DFT results

crystal; space group; theory; result; expt.
NiIrPt; P4mm; DFT (r2SCAN); "first-neighbor distance r(Ni–Ir) 2.59 Å; first-neighbor distance r(Ni–Pt) 2.62 Å; Ir–Ir nearest-neighbor distance 2.67 Å"; -
SrYbZn₂O₂S₂; P3m1; hybrid DFT (HSE06); computed bandgap energy 0.98 eV; -
Ba2CuSi2O7; C2/c; DFT (r2SCAN); cell volume per atom 15.0 Å³/atom; Ba2CuSi2O7 (P-421m): volume = 15.19 Å³/atom (diffraction)
IrCuAu; P4/nmm; DFT (r2SCAN); g(EF) 0.37 per eV per atom; -
MgNi2In; P63/mmc; DFT (r2SCAN); "wavelength at the reflectance minimum 520 nm; reflectivity at the dip 42 %"; -
MnSbSe2Br; Pnma; r2SCAN+rVV10; "average partial charge on manganese by Bader partitioning 1.23 e; average partial charge on antimony by Bader partitioning 1.06 e; average partial charge on selenium by Bader partitioning -0.81 e; average partial charge on bromine by Bader partitioning -0.67 e"; -
Y₃Ni₄B₄C₃; I4/mmm; DFT (r2SCAN); "unscreened plasma energy of the conduction electrons 3.21 eV; minimum unscreened plasma energy over polarizations 2.62 eV; position of the lowest plasmon resonance 18.90 eV; solar-weighted absorptance of an optically thick sample 48 %; T_lum (film thickness 10 nm) 24 %; bandwidth of hyperbolic dispersion 0.00 eV"; -
Sr₂RuRhGe₂; P-4m2; DFT (r2SCAN); "real part of the dielectric function at 633 nm 0.43; imaginary part of the relative permittivity at 633 nm 14"; -
Sc3CuSn3; C2/m; DFT (r2SCAN); total spin magnetization with SOC 0.24 μB per formula unit; -
Pd2Ag9Au; P-1; DFT (r2SCAN); "average partial charge on palladium by Bader partitioning -0.18 e; average partial charge on silver by Bader partitioning 0.07 e; average partial charge on gold by Bader partitioning -0.31 e"; -
La₂HCl₃; C2/m; r2SCAN+rVV10; "density of states effective mass for electrons 2.6 m₀; effective density of states for electrons at T = 300 K 1e+20 cm⁻³; E(next same-spin CB) − E(lowest CB) 0.17 eV; hole effective mass mp* 3.9 m₀; hole DOS effective mass 6.5 m₀; 300 K effective density of valence-band states NV 4.2e+20 cm⁻³"; -
Ti2Pd9Ag; P4/mmm; DFT (r2SCAN); "volume-normalised absorption cross-section of a small spherical particle in water over 400–700 nm 9.4 μm²/μm³; volume-normalised absorption cross-section of a small spherical particle in water over 700–1350 nm 2.6 μm²/μm³"; -